DFT results

ordered AlP0.5As0.25Sb0.25 (Amm2) was studied in N12, where its formation energy equals -0.29 eV/atom.
Within r2SCAN, TaPd2In (P4/mmm) is found to have a density of states within about 0.2 eV of the Fermi level of 0.630 states/eV per atom, a mean Fermi velocity of 5.122 10⁵ m/s, a Drude plasma energy (mean over directions) of 6.076 eV, a Drude plasma energy (in the basal plane) of 6.250 eV, a Drude plasma energy (along c) of 5.712 eV and a resistivity times mean free path, ρλ (mean over directions) of 8.819 10⁻¹⁶ Ω m².
Measurements on BN (hexagonal (layered), P63/mmc) find a smallest direct gap of 6.42 eV (film, 300 K, photocurrent excitation spectroscopy). BN (F-43m) (+0.5% biaxial strain in the (111) plane) was studied in mTASK, where its computed smallest direct gap equals 10.94 eV.
RuNi3 (I4/mmm) was studied in r2SCAN, where its density of states within about 0.2 eV of the Fermi level equals 1.427 states/eV per atom and its mean Fermi velocity equals 2.272 10⁵ m/s.
Within PBEsol, LiMg2AlO4 (I-42m) (remark: without LO-TO splitting) is found to have a highest zone-center phonon frequency of 689 cm-1.
ordered NaAuSe1.5S0.5 (Amm2) was studied in r²SCAN+SOC (remark: doubtful: it includes the strain energy of another functional's geometry), where its formation energy equals -0.58 eV/atom.
Within rVV10, CuZnCl3 (Cmc21) (remark: without LO-TO splitting) is found to have a highest zone-center phonon frequency of 293 cm-1.
AuAs (Cmcm) was studied in LDA, where its volume equals 20.9 Å³/atom.
ZrW2N3 (R32) (on the lattice of TiW2N3) was studied in r2SCAN, where its density of states within about 0.4 eV of the Fermi level equals 0.314 states/eV per atom.
Mo2Si (I4/mcm) was studied in HISS, where its density of states within about 0.4 eV of the Fermi level equals 0.534 states/eV per atom.
Within vdW-DF-cx, ordered Ta0.5Nb0.5Co3 (Fm-3m) (+3% biaxial strain in the (110) plane) is found to have a density of states within about 0.2 eV of the Fermi level of 1.080 states/eV per atom, an energy relative to the unstrained cell of 32.16 meV/atom and a mean in-plane stress, positive in tension of 14.40 GPa.
Ca3SSe2 (P-3m1) (at 0.5 GPa) was studied in PBEsol, where its computed band gap equals 1.86 eV.
Within PBEsol, Li2BaTiO4 (I-42m) (+1.5% uniaxial strain along [001]) (remark: without LO-TO splitting) is found to have a highest zone-center phonon frequency of 714 cm-1.
Within PBEsol, MgSnN2 (I-42d) (remark: doubtful) is found to have a mean electronic relative permittivity of 6.406, a mean lattice thermal conductivity at 300 K of 45.98 W/(m K), a lattice thermal conductivity across the c axis at 300 K of 43.30 W/(m K), a lattice thermal conductivity along the c axis at 300 K of 51.35 W/(m K), a mean lattice thermal conductivity at 300 K with a single isotope of each element of 51.30 W/(m K) and a long-wavelength refractive index (mean over directions) of 2.531.
Rb3NaAuICl2 (Pm) (+1.5% shear strain between [100] and [010]) was studied in r2SCAN, where its energy relative to the unstrained cell equals 0.153 meV/atom and its shear stress equals 0.088 GPa.
Within r2SCAN, TaW2MoCo2 (Fmm2) is found to have a density of 14.81 g/cm³, a mean distance to the nearest neighbour of 2.495 Å, a lattice constant a of 4.793 Å, a lattice constant b of 8.451 Å, a lattice constant c of 8.438 Å and a mean distance from the W site to its 15 nearest neighbours of 2.900 Å.
Within PBEsol, ordered Mg0.25Cd0.75S0.75Se0.25 (Cm) is found to have a formation energy of -0.80 eV/atom.
AgPdAu6 (I4/mmm) was studied in r2SCAN, where its lowest optical phonon at the zone centre (negative if imaginary) equals 57.60 cm⁻¹.
RbAu (Fm-3m) was studied in LC-ωPBE, where its computed band gap equals 6.92 eV.
As measured, unstrained ZnSe (F-43m) has a band gap of 2.7 eV (bulk). ZnSe (P3m1) (on the lattice of ZnS) was studied in r²SCAN+D3(BJ), where its computed band gap equals 2.58 eV.
Cu2Zn3O5 (R3m) was studied in r2SCAN (remark: without LO-TO splitting), where its highest zone-center phonon frequency equals 518 cm-1.
Ca2PdSe (R-3m) was studied in B1WC, where its computed band gap equals 0.91 eV.
When unstrained RuB2 (Pmmn) is measured, the band gap is 0 eV (a metal, no gap). Within HSE06, orthorhombic RuB2 (+1% biaxial strain in the (010) plane) is found to have a computed band gap of 0.00 eV.
In experiments on unstrained BeO (bromellite (wurtzite type), P63mc), the refractive index is 1.719 (at 589 nm). In experiments on unstrained BeO (wurtzite, P63mc), the exciton binding energy is 175 meV. wurtzite BeO (+3.6% shear strain between [11-20] and [0001]) was studied in HSE06+BSE, where its binding energy of the lowest direct exciton equals 0.652 eV, its energy of the lowest bright exciton equals 8.787 eV and its refractive index at 589 nm with excitons equals 1.792.
Within GFN1-xTB (tight binding), Si3C (R3m) is found to have a density of states within about 0.2 eV of the Fermi level of 0.105 states/eV per atom.
BAl6P6As (R3m) was studied in revPBE0, where its computed smallest direct gap equals 2.116 eV, its shear modulus (Hill average) equals 51.70 GPa, its Young's modulus (Hill average) equals 130.4 GPa, its elastic constant C11 equals 160.0 GPa, its elastic constant C12 equals 56.21 GPa and its elastic constant C13 equals 47.73 GPa.
Within HSE06, KCl3 (R-3m) is found to have a computed band gap of 4.04 eV.
IrPd2NiGe2 (P-4m2) was studied in HSE06, where its density of states within about 0.2 eV of the Fermi level equals 0.260 states/eV per atom.
BaCdIn3 (I-4m2) (-2% uniaxial strain along [100]) was studied in PET-MAD-S 1.6 (machine-learned potential), where its lowest optical phonon at the zone centre (negative if imaginary) equals 31.14 cm⁻¹.
ordered Ba0.5Sr0.5Au2O2 (I-4m2) was studied in HSE06 (remark: doubtful: it includes the strain energy of another functional's geometry), where its energy of mixing from BaAu2O2 and SrAu2O2 in the I41/amd structure equals 3.730 meV/atom.
Measurements on SiC (8-layer polytype, P63mc) at ambient pressure find a volume of 10.34 Å³/atom (diffraction). Within r²SCAN+D4, 8H-SiC (at 6 GPa) is found to have a volume of 10.0 Å³/atom.
Within MACE-MPA-0 (machine-learned potential), Ta3Ru4Cu (Pmmm) (+4.5% uniaxial strain along [001], other dimensions held) is found to have an energy relative to the unstrained cell of 33.04 meV/atom and a uniaxial stress, positive in tension of 14.32 GPa.